Simulation summary

ReO3Br in Cm, no. 8 (compare: mixture) was studied in LDA, where its DFT-LDA atomic volume equals 16.52 Å^3/atom and its E_form calculated within the LDA equals -1.385 eV atom⁻¹.
Within r2SCAN+rVV10, Tl2MgO2 in R-3m, no. 166 is found to have an E_form of -1.51 eV atom⁻¹.
NaNi3O6 in C2/m, no. 12 was studied in r2SCAN+rVV10 (remark: the magnetic order is undecided), where its magnetic moment equals 0.00 μB/atom.
α-quartz-type BAsO4 was studied in r2SCAN, where its magnetic moment equals 0.00 μB/atom.
Within r2SCAN, CoIrP in Pnma, no. 62 (remark: the magnetic order is undecided) is found to have a maximum local moment m_max of 1.41 Bohr magnetons, a magnetisation μ0M of 0.39 T, a magnitude of the spin polarization at the Fermi level of 15 % and a magnetic energy difference ΔE = E_other − EFM (lowest-energy other order) of 3 meV per magnetic atom.
Cs2SrF4 in I4/mmm (compare: mixture) was studied in LDA, where its DFT-LDA atomic volume equals 21.98 Å^3/atom and its E_form calculated within the LDA equals -3.390 eV atom⁻¹.
Rb2ZrSe3 in C2/c was studied in HSEsol, where its computed band gap equals 2.07 eV.
Within r2SCAN, VNi3 in P6_3/mmc, no. 194 is found to have a maximum local moment m_max of 1.08 Bohr magnetons, a magnetisation μ0M of 0.03 T, a magnitude of the spin polarization at the Fermi level of 20 % and a magnetic energy difference ΔE = E_other − EFM (lowest-energy other order) of -16.2 meV per magnetic atom.
Within r2SCAN, LuPdCd in P-62m, no. 189 is found to have a computed band gap of 0.00 eV.
Hf(OH)N in Pnma, no. 62 was studied in r2SCAN+D4, where its magnetic moment equals 0.00 μB/atom.
Fe(OH)3 in Cc was studied in r2SCAN+U+rVV10, where its isochoric temperature derivative of pressure at 300 K from r2SCAN with a Hubbard U correction equals 3.32 MPa/K.
K3Sb in P6_3/m, no. 176 was studied in PBE, where its cell volume per atom equals 52.7 Å^3/atom. Experiment gives K3Sb (Fm-3m) a volume of 38.29 Å³/atom (diffraction).
BaFe4O7 in P312 was studied in r2SCAN+U, where its magnetic moment equals 0.00 μB/atom.
Within r2SCAN+rVV10, Y2CdTe4 in Pnma is found to have a magnetic moment of 0.00 μB/atom.
Within PBE, CaFe2O4 in Cc, no. 9 is found to have a maximum local moment m_max of 3.23 Bohr magnetons, a magnetisation μ0M of 0.00 T and a magnetic energy difference ΔE = E_other − EFM (lowest-energy other order) of -601 meV per magnetic atom. Experiment gives CaFe2O4 (Pnma) an ordered moment of 4 μB (for Fe, 4.2 K).
Within r2SCAN, Na2CuAlP2 in P-4m2 is found to have a cell volume per atom of 17.8 Å^3/atom.
NiCu2Al5 in R3m was studied in r2SCAN, where its computed band gap equals 0.00 eV.
HgBe2CrF6 in C2/m was studied in r2SCAN+U, where its magnetic moment equals 0.00 μB/atom.
Al3O4F in P-3, no. 147 was studied in HSE06, where its computed band gap equals 8.26 eV.
LiSmO2 in Pnma was studied in HSE06 (remark: 4f levels left out), where its computed direct band gap equals 5.99 eV.
Within r2SCAN, ScFe3N in P4/mmm, no. 123 is found to have an E_form of -0.64 eV atom⁻¹.
Zn4GaAsS4 in I-4, no. 82 was studied in r2SCAN, where its shear modulus of elasticity equals 35 GPa and its Young's modulus equals 91 GPa.
cubic perovskite SrCoO3 in Pm-3m, no. 221 was studied in r2SCAN+U, where its maximum local moment m_max equals 2.46 Bohr magnetons, its magnetisation μ0M equals 0.61 T and its magnitude of the spin polarization at the Fermi level equals 1 %. Experimentally, it has an ordered moment of 2.5 μB (cubic perovskite, single crystal, for Co, high-pressure synthesis) and a net moment of 0.5 μB/atom (on a bulk sample).
Within r2SCAN+rVV10, KBeP in P6_3/mmc, no. 194 is found to have a computed band gap of 1.34 eV.
BaTiS3 in Cmc2_1, no. 36 was studied in r2SCAN, where its cell volume per atom equals 23.4 Å^3/atom. When BaTiS3 (P63/mmc) is measured, the volume is 22.92 Å³/atom (diffraction).
NdPS in Pnma, no. 62 was studied in r2SCAN, where its cell volume per atom equals 22.1 Å^3/atom.
Within r2SCAN, BaCu2Cd(CN)6 in P1 is found to have a cell volume per atom of 19.9 Å^3/atom.
Within r2SCAN+U, Cs2KCrF6 in Fm-3m, no. 225 is found to have a computed direct band gap of 4.21 eV.
Within PBEsol, Ti4CuP3 in P-31m, no. 162 is found to have a cell volume per atom of 13.8 Å^3/atom.
BeCl2 in P2_1/c, no. 14 was studied in r2SCAN+rVV10, where its magnetic moment equals 0.00 μB/atom.
Within r2SCAN+rVV10, Li3PaSe4 in P2/c, no. 13 is found to have a B0 of 37 GPa.
Within r2SCAN, RbNa2Zn3As3 in P4/nmm, no. 129 is found to have a cell volume per atom of 22.2 Å^3/atom.